Computed values

At the GGA-PBEsol level, the (001) surface of U5O4S5 (space group I4/mmm) shows a γ_surf of 0.53 J m⁻². At the r²SCAN+rVV10 level, copper mercury gallium selenide (CuHg2GaSe4) (space group I-42m) shows a net magnetization of 0.00 μB/atom. At the r²SCAN level, a neutral O vacancy in LaMgB3O7 (space group Cmme) shows a vacancy-induced change in total magnetic moment of 0.00 μB. According to r²SCAN, a Vac_O⁰ center in CaGe4O9 (space group C2) has a vacancy-induced change in total magnetic moment of 0.00 μB. According to HSE, barium bismuth oxide (Ba7Bi4O) (space group C2/m) has a theoretical band gap of 1.33 eV. At the HSE06 with independent particles, at long wavelengths level, Bi2S3 (space group R-3m) (wavelength: 589) shows a HSE06 independent-particle refractive index in the long-wavelength limit of 3.50 and a long-wavelength birefringence in the independent-particle approximation with HSE06 bands of 0.183. According to r²SCAN, manganese palladium germanide (MnPdGe) (space group P-62m) has a shear modulus of 36 GPa and a Young modulus of 97 GPa. According to r²SCANh, sodium gold antimonide (Na2AuSb) (space group Cmcm) has a theoretical lowest direct bandgap of 0.94 eV, a bandgap calculated with spin–orbit coupling (SOC) of 0.74 eV, a mass per unit volume of 5.90 g/cm3 and an energy relative to the most stable decomposition products of -56 meV/atom. At the r²SCAN+D4 level, 3R-Ta2CS2 (space group R-3m) shows a formation energy per atom of -1.08 eV per atom. In experiments on PtSn (P63/mmc), the volume is 19.78 Å³/atom (diffraction). According to r²SCAN, NiAs-type PtSn (space group P63/mmc) has a cell volume per atom of 20.3 A^3/atom. At the r²SCAN level, the (11-20) surface of Sr3Cu8Sn4 (space group P63mc) shows a work function Φ of 3.07 eV. At the r²SCAN level, zirconium tin nitride (Zr2SnN) (space group P63/mmc) shows a formation energy per atom of -1.22 eV per atom. According to r²SCAN+U, the (010) face of CuB4O7 (copper tetraborate) (space group Cmcm) has a γ_surf of 0.67 J m⁻². At the a hydrogen-like model (on r²SCAN+rVV10's band mass) level, interstitial Cu in ZnTe (space group P6422) (remark: a hydrogen-like estimate) shows an EC − ED of 0.01 eV and a deepest defect level measured from the nearest band edge of 0.01 eV. According to r²SCAN, the Mg-Hf-Ni compound Mg3Hf2Ni2 (space group Cmmm) has a formation energy per atom of -0.26 eV per atom. At the r²SCAN level, BaCaO4 (space group P-1) (remark: without LO-TO splitting) shows a highest-frequency Γ mode without LO–TO splitting of 919 cm⁻¹.